We ran DFT (r2SCAN) on La₃O₁₂Sc₄Y (Pm, no. 6) and found that its volume is 13.1 Å³ per atom. We ran DFT (r2SCAN) on C15 HoRh₂ and found that its volume is 17.3 Å³ per atom. In the lab, it shows a volume of 17.06 Å³/atom (diffraction). When YTa3N6 (P21/m) is calculated with DFT (r2SCAN), the volume is 11.4 Å³ per atom. We ran hybrid DFT (HSE06) on SSeZn₂ (R3m, no. 160) and found that its volume is 21.5 Å³ per atom. When CuNi₂O₄ (I4₁/amd, no. 141) is calculated with hybrid DFT (HSE06), the volume is 9.7 Å³ per atom. When As₂Ti₃Zr (I4mm, no. 107) is calculated with DFT (r2SCAN), the volume is 16.9 Å³ per atom. We ran r²SCANh on Sc3MoN4 (P2/c) and found that its volume is 10.9 Å³ per atom. When Al₄AuCu₃Te₈ (P1, no. 1) is calculated with r²SCAN+rVV10, the volume is 27.6 Å³ per atom. When Bi₂OsTi₄ (I4/mcm, no. 140) is calculated with DFT (r2SCAN), the volume is 20.4 Å³ per atom. When GeNi₂Sc (P6₃/mmc, no. 194) is calculated with DFT (r2SCAN), the volume is 14.1 Å³ per atom. When In₂₄O₅₆PV₇ (Fmm2, no. 42) is calculated with DFT (r2SCAN), the volume is 11.8 Å³ per atom. We ran hybrid DFT (HSE06) on weberite-type O₇TaY₃ (C222₁, no. 20) and found that its volume is 13.3 Å³ per atom. Measurements on O7TaY3 (C2221) find a volume of 13.17 Å³/atom (diffraction). We ran DFT (r2SCAN) on Cu₃La (Cmcm, no. 63) and found that its volume is 17.6 Å³ per atom. We ran r²SCAN+rVV10 on Ba5O4 (I4/m) and found that its volume is 23.9 Å³ per atom. When Mo₁₁Ta₅ (P4/mmm, no. 123) is calculated with DFT (r2SCAN), the volume is 16.3 Å³ per atom. We ran DFT (r2SCAN) on Cu₂PSe₃ (Imm2, no. 44) and found that its volume is 20.6 Å³ per atom. We ran DFT (r2SCAN) on Cr₇N₁₆Rh (P-6m2, no. 187) and found that its volume is 8.3 Å³ per atom. When Al₂NdPt₃ (P6/mmm, no. 191) is calculated with DFT (r2SCAN), the volume is 17.8 Å³ per atom. We ran DFT (r2SCAN) on B₂FeMn (Amm2, no. 38) and found that its volume is 8.3 Å³ per atom. We ran hybrid DFT (HSE06) on O₅SrTi₂ (Pnma, no. 62) and found that its volume is 13.1 Å³ per atom. When O5SrTi2 (Cmm2) is measured, the volume is 24.65 Å³/atom (diffraction). We ran DFT (r2SCAN) on CoGe₂Tm (Cmcm, no. 63) and found that its volume is 17.0 Å³ per atom. When B₂Co₅P (I4/mcm, no. 140) is calculated with r²SCAN+rVV10, the volume is 9.0 Å³ per atom. When AsP₃Si₂Zn₂ (C2, no. 5) is calculated with DFT (r2SCAN), the volume is 19.5 Å³ per atom. When Mg17AgAl11 (Cm) is calculated with DFT (r2SCAN), the volume is 19.6 Å³ per atom.